Calculated properties

CuSbF2Br2 (P4mm) by PBE+D3(BJ) => cell volume per atom 19.7 Å³/atom
hexagonal-diamond Ge (P6_3/mmc) by GFN1-xTB (tight binding) => cell volume per atom 24.3 Å³/atom [measured: Ge (Fd-3m): volume = 22.63 Å³/atom (diffraction)]